First-principles data

When In₂Ga₃As₅ (R3m) (+0.75% biaxial strain parallel to (0001)) is calculated with PET-MAD-S 1.6+D3(BJ) (machine-learned potential), the volume is 25.0 Å³ per atom.
When GePbCSn (Pmm2) is calculated with GGA-PBE, the density of states within about 0.2 eV of the Fermi level is 0.346 states/eV per atom and the mean Fermi velocity is 6.331 10⁵ m/s.
When GeSi₇C₈ (Pm) (at the lattice parameters of SnSi₇C₈) is calculated with TPSS, the hole mass (harmonic mean over directions) is 0.620 m_e.
When CsAu₃O₂ (P3̄m1) is calculated with GGA-PBEsol (remark: without LO-TO splitting), the highest zone-center phonon is 535 cm⁻¹.
We ran GGA-PBEsol on ThSb₂ (thorium diantimonide) (P4/nmm) and found that its volume is 28.6 Å³ per atom. Measurements on ThSb2 (P4/nmm) find a volume of 28.97 Å³/atom (diffraction).
We ran GGA-PBE on CsCl-type IrAl and found that its volume is 13.8 Å³ per atom.
When Gd₂FeRh₅C₂ (P4/mbm) is calculated with PBE+U, the lattice constant a is 9.405 Å and the lattice constant c is 3.231 Å.
We ran PET-OMat-S (machine-learned potential) on PbCaVO₄ (I4mm) and found that its volume is 13.5 Å³ per atom.